Simulation summary

NaB₂CN [Pmma, #51] by DFT-r2SCAN -> volume 10 Å³/atom
Sr₂Mg(BO₃)₂ [C2/m, #12] by r2SCAN+rVV10 -> volume 11 Å³/atom [expt.: volume 11.35 Å³/atom (113 K, diffraction)]
Li₂YCuAs₂ [P3m1, #156] by DFT-r2SCAN -> volume 17 Å³/atom
bromine trichloride [C2/m, #12] by r2SCAN+rVV10 -> volume 27 Å³/atom
Cs₃Tl₂InBi₂ [Cmcm, #63] by DFT-PBE -> volume 52 Å³/atom
CoVAsO₆ [P4₂nm, #102] by DFT-PBE -> volume 10 Å³/atom
In₂AlAs₃ [I4̄m2, #119] by r2SCAN+rVV10 -> volume 26 Å³/atom
Fe₃NiAs₂ [I4̄2d, #122] by DFT-r2SCAN -> volume 14 Å³/atom
Rb₁₀Cd₃O₈ [Cm, #8] by DFT-r2SCAN -> volume 22 Å³/atom
VFeRuSi [F4̄3m, #216] by r2SCAN+rVV10 -> volume 12 Å³/atom
perovskite MgCoH₃ by DFT-r2SCAN -> volume 7 Å³/atom
V₆Pd [R3̄, #148] by DFT-PBE -> volume 14 Å³/atom
TiMnCo₃Sn₂ [R3m, #160] by DFT-r2SCAN -> volume 15 Å³/atom
rubidium auride [Cmcm, #63] by DFT-PBE -> volume 38 Å³/atom [expt.: RbAu (Pm-3m): volume 34.64 Å³/atom (diffraction)]
Ag₂FeNbO₆ [R3, #146] by DFT-PBE -> volume 13 Å³/atom
BaI2·2H2O [C2/c] by r2SCAN+rVV10 -> volume 18 Å³/atom
KCrCl₃ [P2₁/c, #14] by r2SCAN+rVV10 -> volume 24 Å³/atom
neighborite (sodium magnesium fluoride) by r2SCAN+rVV10 -> volume 11 Å³/atom [expt.: volume 11.21 Å³/atom (200 K, diffraction)]
Mg2MnPBr3 [P-3m1] by r2SCAN+rVV10 -> volume 23 Å³/atom
Li₂CuTaSe₄ [Pma2, #28] by r2SCAN+rVV10 -> volume 26 Å³/atom
BaSmIr [P4/nmm, #129] by DFT-r2SCAN -> volume 30 Å³/atom
Ca3AuN [Pm-3m] by DFT-r2SCAN -> volume 22 Å³/atom [expt.: volume 22.42 Å³/atom (diffraction)]
CsCd₄As₃ [P4/mmm, #123] by DFT-r2SCAN -> volume 28 Å³/atom [expt.: volume 27.29 Å³/atom (200 K, diffraction)]
CaMg(CO3)2 [P21/c] by DFT-r2SCAN -> volume 11 Å³/atom [expt.: CaMg(CO3)2 (R-3): volume 10.65 Å³/atom (diffraction)]